Calculated properties

| Formula | Space group | Case | Functional | Remark | Result | experiment |
|---|---|---|---|---|---|---|
| CoNiAg<sub>2</sub>Cu<sub>4</sub> | P4/nmm | - | GGA-PBEsol | - | lattice constant a 3.749 Å; lattice constant c 14.19 Å; density 9.787 g/cm³; mean distance to the nearest neighbour 2.579 Å; mean distance from Ni to its 12 nearest neighbours 2.602 Å | - |
| MgCd<sub>2</sub>ZnO<sub>4</sub> | Amm2 | - | r2SCAN+rVV10 | - | elastic Debye temperature 268.9 K | - |
| Si<sub>2</sub>CGe | Pmn2<sub>1</sub> | - | PET-OMat-S (machine-learned potential) | - | volume 15.1 Å³ per atom | - |
| InSnPBr | R3m | neutral Va<sub>Sn</sub> defect, 28 atoms/cell | DFT-LDA | - | density of states within about 0.4 eV of the Fermi level 0.353 states/eV per atom | - |
| baddeleyite-type HfO<sub>2</sub> | - | (001) surface, 5.3 Å thick film | HSE06@PBE | - | ionization energy 8.31 eV | - |
| half-Heusler LiZnP | - | - | SCAN | - | electron effective mass 0.32 electron masses | - |
| tetragonal InTe | I4/mcm | (101) surface, 5.5 Å film | DFT-LDA | doubtful: it includes the strain energy of another functional's geometry | surface energy 0.24 J/m² | - |
| beta-FeB | Pnma | (001) surface, 7.9 Å thick film | GGA-PBE | - | work function 4.72 eV | FeB (Pnma): work function = 3.6 eV |
| wurtzite CdSe | P63mc | As substituting for Se, 1 in 18 | GGA-PBE | - | substitution energy 2.05 eV | - |
| scheelite-type PbWO<sub>4</sub> | - | - | PBE0@PBE | - | calculated band gap 5.04 eV | optical gap = 4.3 eV (exciton peak from polarized reflectivity) |
| kesterite-type Cu<sub>2</sub>ZnSnS<sub>4</sub> | - | neutral Sn<sub>i</sub> defect, pure-element reservoirs, 32-atom supercell | PET-MAD-S 1.6+D3(BJ) (machine-learned potential) | - | formation energy 2.71 eV | - |
| ordered GaSe<sub>0.75</sub>S<sub>0.25</sub> | Cm | atomically thin sheet, 1L | HSE06@PBE | - | calculated smallest direct gap 3.062 eV | - |
| CoPt<sub>2</sub>Ni | Pmmm | - | GGA-PBE | - | bulk modulus 221 GPa | - |
| α-SnO | P4/nmm | neutral O vacancy, 32-atom cell, Sn-rich | PET-MAD-S 1.6 (machine-learned potential) | doubtful: it includes the strain energy of another functional's geometry | formation energy 1.85 eV | - |
| FeCoSi<sub>4</sub> | C2/m | (001) surface, 6.4 Å thick film | GGA-PBEsol | doubtful | mean distance to the nearest neighbour 2.288 Å; distance between the film's outermost nuclei 5.219 Å; shortest distance between two atoms 2.254 Å | - |
| wurtzite BP | - | - | GGA-PBE | - | volume 11.7 Å³ per atom | BP (F-43m): volume = 11.77 Å³/atom (diffraction) |
| ordered GeTe<sub>0.5</sub>S<sub>0.5</sub> | - | atomically thin sheet | GGA-PBE | - | mean distance to the nearest neighbour 2.506 Å; height between the outermost atoms 3.151 Å; lattice constant a 6.036 Å; lattice constant b 9.077 Å; mean distance from Te to its 3 nearest neighbours 2.833 Å; mean distance from S to its 3 nearest neighbours 2.467 Å | - |
| CaCo2As2 | I4/mmm | (101) surface, 11.0 Å film | r²SCAN | doubtful: it includes the strain energy of another functional's geometry | surface energy 1.24 J/m² | - |
| In3PAsSb | P3m1 | (11-20) surface, 6.5 Å film | HSE03 | - | calculated band gap 0.77 eV | - |
| chalcopyrite CuAlSe<sub>2</sub> | - | - | GGA-PBE | - | calculated band gap 0.84 eV | band gap = 2.67 eV (direct) |
| Ca<sub>2</sub>AgSi | - | (010) thin film, roughly 8 angstroms thick, using the ordered phase's crystallographic axes, outermost silver atoms replaced by gold | DFT-LDA | - | work function 3.03 eV | - |
| Bi5SbTe9 | - | sheet | r2SCAN+D4 | - | formation energy -0.20 eV per atom | - |
| Bi<sub>2</sub>O<sub>2</sub>Te | I4/mmm | (101) surface, 3.8 Å thick film | GGA-PBE | - | mean distance to the nearest neighbour 2.339 Å; distance between the film's outermost nuclei 1.971 Å; shortest distance between two atoms 2.138 Å | - |
| SnF<sub>4</sub> | I4/mmm | In<sub>Sn</sub> defect, 1/5 substitution | B3LYP | - | calculated gap between filled and empty levels 0.000 eV; net spin moment of the cell 1 μB; largest spin moment on one atom 0.305 μB | - |
| TiCuAl<sub>2</sub> | P4/mmm | neutral Va<sub>Cu</sub> defect, pure-element reservoirs, 32-atom supercell | PET-OMAD-S (machine-learned potential) | - | formation energy 0.48 eV | - |
| NbC | - | (0001) thin film, thickness ≈ 9 Å | GGA-PBEsol | - | work function 3.65 eV | - |
| In<sub>4</sub>Ga<sub>4</sub>SSe<sub>7</sub> | P3m1 | - | MACE-MPA-0+D3(BJ) (machine-learned potential) | - | formation energy -0.54 eV per atom | - |
| CoNiSi<sub>4</sub> | R-3m | (11-20) surface, 3.8 Å thick film | GGA-PBE | doubtful: it includes the strain energy of another functional's geometry | surface energy 1.47 J/m² | - |
| SnGe<sub>2</sub>SeTe<sub>2</sub> | P3m1 | neutral Va<sub>Ge</sub> defect (6-fold site), pure-element reservoirs, 24-atom supercell | PET-OMat-S (machine-learned potential) | - | formation energy 0.42 eV | - |
| Ga5BiAl2O12 | R3, no. 146 | - | GGA-PBEsol | - | electron effective mass 0.47 electron masses | - |
| CdZn<sub>2</sub>O<sub>3</sub> | P6<sub>3</sub>mc | - | r2SCAN0 | - | calculated widest gap near the Fermi level 2.620 eV; calculated gap between filled and empty levels 2.620 eV | - |
| In2PAs | P3m1 | Ge substituting for P (site 2 of 3), 1 in 9 | GGA-PBEsol | - | lattice constant a 4.214 Å; lattice constant c 20.88 Å; mean distance from the doped site to its 4 nearest neighbours 2.593 Å; change in volume per atom 0.576 % | - |